Computed values

[hybrid DFT (HSE06)] monoclinic AgKRbAs (space group P2₁/m, #11): calculated min. direct gap = 1.88 eV, calculated band gap including spin-orbit coupling = 1.81 eV
[hybrid DFT (HSE06)] tetragonal SrSbS₂F (space group P4/nmm, #129): calculated min. direct gap = 0.47 eV, calculated band gap including spin-orbit coupling = 0.37 eV, calculated min. direct gap (incl. SOC) = 0.37 eV
[hybrid DFT (HSE06)] trigonal Sr₂O₂H₂BrCl (space group P3m1, #156): calculated min. direct gap = 5.81 eV, calculated band gap including spin-orbit coupling = 5.64 eV, calculated min. direct gap (incl. SOC) = 5.64 eV
[hybrid DFT (HSE06)] monoclinic MnNaCsBr₄ (space group P2₁/m, #11): calculated min. direct gap = 4.74 eV
[hybrid DFT (HSE06)] monoclinic CoSrSeO₆ (space group C2, #5): calculated min. direct gap = 2.82 eV
[hybrid DFT (HSE06)] monoclinic Np₂PaK₂Se₆ (space group C2/m, #12): calculated min. direct gap = 2.12 eV
[r2SCAN+U+rVV10] KCeVCl6 (space group P-31c): calculated min. direct gap = 1.21 eV
[hybrid DFT (HSE06)] β-gallium oxyhydroxide: calculated min. direct gap = 5.21 eV, calculated band gap including spin-orbit coupling = 5.20 eV; vs experiment: GaO(OH) (Pnma): band gap = 5.27 eV (film), band gap = 4.9 eV (nanostructure, UV-vis absorption)